* Cu4Zn3 (I4/mmm): r2SCAN unit cell dimension a 2.966 Å, c-axis lattice parameter 19.68 Å
* As2Ga2InP (Cm), substitutional sulfur on the arsenic site (S(As)) (next to 3 Ga and 1 In), 1 in 12: r2SCAN unit cell dimension a 13.43 Å, b-axis lattice constant 4.074 Å, c-axis lattice parameter 5.736 Å, mean dopant–neighbour distance over the 4 closest atoms 2.530 Å, ΔV/V (per-atom volumes) 0.285 %
* LuHCl, sheet: r2SCAN unit cell dimension a 3.625 Å, thickness d from the bottommost to the topmost atom 5.963 Å
* N3YZr2 (I4/mmm): r2SCAN unit cell dimension a 3.310 Å, c-axis lattice parameter 14.02 Å
* ordered Mg0.5Hg0.5Te (C2/c), substitutional aluminum on the magnesium site (Al(Mg)), 25% Al: r2SCAN unit cell dimension a 7.398 Å, b-axis lattice constant 4.613 Å, c-axis lattice parameter 14.38 Å, mean dopant–neighbour distance over the 4 closest atoms 2.714 Å, ΔV/V (per-atom volumes) -8.125 %
* Ti2Co4Al3 (P-3m1), Si substituting for Al (14-fold site), 1 in 12: PBEsol unit cell dimension a 4.073 Å, c-axis lattice parameter 7.687 Å, mean dopant–neighbour distance over the 14 closest atoms 2.717 Å, ΔV/V (per-atom volumes) -0.380 %
* SiSn3Zr5 (P63/mcm), substitutional arsenic on the silicon site (As(Si)), 1 in 4: r2SCAN unit cell dimension a 8.675 Å, c-axis lattice parameter 5.895 Å, mean dopant–neighbour distance over the 8 closest atoms 2.782 Å, ΔV/V (per-atom volumes) 0.300 %
* LaNi4B (P-31m): r2SCAN unit cell dimension a 5.074 Å, c-axis lattice parameter 6.932 Å
* Fe3LaO9Sr2 (P-3m1): r2SCAN unit cell dimension a 5.449 Å, c-axis lattice parameter 6.668 Å, ρ 6.060 g cm⁻³, average distance from each atom to its closest neighbor 2.080 Å, mean interatomic distance between strontium and its 12 nearest neighbouring atoms 2.735 Å
* ordered Hf0.5Zr0.5S1.75Te0.25 (Pm): r²SCAN+D3(BJ) unit cell dimension a 6.387 Å, b-axis lattice constant 3.679 Å, c-axis lattice parameter 12.16 Å
* La2Cu2O5 (Pbam), V substituting for La, 1 in 8: r2SCAN unit cell dimension a 5.632 Å, b-axis lattice constant 10.51 Å, c-axis lattice parameter 3.792 Å, ΔV/V (per-atom volumes) 0.897 %
* Au2InZr3 (P4/mmm), substitutional titanium on the zirconium site (Ti(Zr)) (next to 4 Au, 4 In and 4 Zr), 1 in 12: r2SCAN unit cell dimension a 3.123 Å, c-axis lattice parameter 12.38 Å, mean dopant–neighbour distance over the 12 closest atoms 3.035 Å, ΔV/V (per-atom volumes) -1.111 %
* calcium hexafluorotitanate (CaTiF6) (Fm-3m): r2SCAN unit cell dimension a 8.257 Å
* AuTiZn2 (F-43m): r2SCAN unit cell dimension a 6.261 Å, ρ 10.16 g cm⁻³, average distance from each atom to its closest neighbor 2.711 Å, minimum distance between any two atoms 2.711 Å
* cubic perovskite lanthanum aluminate: r2SCAN unit cell dimension a 3.784 Å, ρ 6.556 g cm⁻³, average distance from each atom to its closest neighbor 2.049 Å, mean interatomic distance between lanthanum and its 12 nearest neighbouring atoms 2.676 Å; vs lab value: a = 3.81 Å (cubic, high-temperature phase, above 435 C); LaAlO3 (pseudocubic perovskite, R-3c): density 6.51 g/cm³ (single crystal, 298 K)
* CsPrZnTe3 (Cmcm): PBEsol unit cell dimension a 4.436 Å, b-axis lattice constant 16.75 Å, c-axis lattice parameter 11.79 Å; vs lab value: a = 4.49, b = 16.647, c = 11.929 Å (153 K, diffraction, on the paper's own axes)
* beta-lead dioxide (P42/mnm): r2SCAN unit cell dimension a 4.994 Å, c-axis lattice parameter 3.412 Å, ρ 9.337 g cm⁻³, average distance from each atom to its closest neighbor 2.170 Å, mean interatomic distance between lead and its 6 nearest neighbouring atoms 2.178 Å; vs lab value: a = 4.946, c = 3.379 Å (rutile), density 9.375 g/cm³ (plattnerite, given as specific gravity)
* Ac2MgO4 (I4/mmm): r2SCAN unit cell dimension a 3.954 Å, c-axis lattice parameter 13.14 Å
* Fe2LaSi (R3m): PBEsol unit cell dimension a 3.910 Å, c-axis lattice parameter 15.73 Å, ρ 6.664 g cm⁻³, average distance from each atom to its closest neighbor 2.488 Å, minimum distance between any two atoms 2.276 Å
* GeAs2Te4 (R-3m): rVV10 unit cell dimension a 4.197 Å, c-axis lattice parameter 40.23 Å; vs lab value: a = 4.083, c = 40.38 Å (trigonal)
* Ta2VO6 (C2/m), F substituting for O (next to 1 Ta), 1 in 24: HSE06 unit cell dimension a 9.971 Å, b-axis lattice constant 3.748 Å, c-axis lattice parameter 6.835 Å, ⟨d_NN⟩ at the dopant site 2.060 Å, ΔV/V (per-atom volumes) 0.659 %
* PdIn (Pm-3m), Cd substituting for Pd, 1 in 16: r2SCAN unit cell dimension a 3.285 Å, mean dopant–neighbour distance over the 8 closest atoms 2.945 Å, ΔV/V (per-atom volumes) 1.642 %
* Ti3Cu3O (Fd-3m), Ag substituting for Cu (6-fold site), 1 in 12: r2SCAN unit cell dimension a 11.22 Å, mean dopant–neighbour distance over the 6 closest atoms 2.514 Å, ΔV/V (per-atom volumes) 1.849 %
* epsilon-InSe (P-6m2): r²SCAN+D3(BJ) unit cell dimension a 4.023 Å, c-axis lattice parameter 16.88 Å; vs lab value: a = 4.005, c = 16.64 Å (X-ray diffraction)